Computed values

Crystal & Symmetry & System & Theory & Remark & Result & experiment \\
\hline
ordered SnS$_{0.25}$Se$_{0.75}$ & Pm, no. 6 & +2% strain along [001], no Poisson relaxation & HSEsol & - & computed min. direct gap 1.257 eV & unstrained SnS0.25Se0.75 (alloy, Pnma): band gap = 0.99 eV (77 K) \\
aluminium tantalate & P1, no. 1 & - & SevenNet-l3i5 (machine-learned potential) & - & formation enthalpy -2.84 eV atom⁻¹ & - \\
nickel monosilicide & Pmmn, no. 59 & - & r2SCAN & - & N(E) within ~0.2 eV of E$_F$ 0.275 states/eV per atom; average v$_F$ 6.141 10⁵ m/s & - \\
NbFeGa & Pnma, no. 62 & - & PBE & - & volume per atom 14.9 A^3/atom & - \\
L11 CoPt & - & - & EAM (force field) & - & volume per atom 12.9 A^3/atom & CoPt (P4/mmm): volume = 13.34 Å³/atom (diffraction) \\
Ga$_5$AlN$_6$ & P3m1, no. 156 & biaxially strained by +2.4% in the (0001) plane & PBEsol & - & ΔE vs. the undeformed cell 16.38 meV/atom; mean in-plane stress σ$_∥$ (positive = tensile) 9.514 GPa & - \\
Mn$_2$FeCo & Pmmm, no. 47 & biaxially strained by +1.5% in the (001) plane & r2SCAN & - & N(E) within ~0.2 eV of E$_F$ 0.455 states/eV per atom; average v$_F$ 2.921 10⁵ m/s; spin polarization near E$_F$ 62.10 %; largest local spin magnetic moment μ$_{spin}$ 2.919 μB & - \\
MgSnO2 & P3m1 & - & SevenNet-0 (machine-learned potential) & - & volume per atom 17.2 A^3/atom & - \\
PdNiGe$_2$ & P2$_1$/m, no. 11 & - & SevenNet-l3i5 (machine-learned potential) & - & Voigt–Reuss–Hill shear modulus 22.98 GPa; Young's modulus (Voigt–Reuss–Hill average) 64.84 GPa & - \\
SC16 gallium(III) arsenide & - & external pressure of 3 GPa & Tersoff (force field) & - & volume per atom 19.8 A^3/atom & GaAs (F-43m) at ambient pressure: volume = 22.59 Å³/atom (diffraction) \\
AgInSn & Cm, no. 8 & - & r2SCAN & doubtful & average v$_F$ 10.74 10⁵ m/s & - \\
corundum-type indium(III) sulfide & - & biaxially strained by -1.5% in the (11$\bar{2}$0) plane & HSE06@PBE & - & computed min. direct gap 1.773 eV & unstrained In2S3 (β, I41/amd): smallest direct gap = 2.0 eV (300 K, optical) \\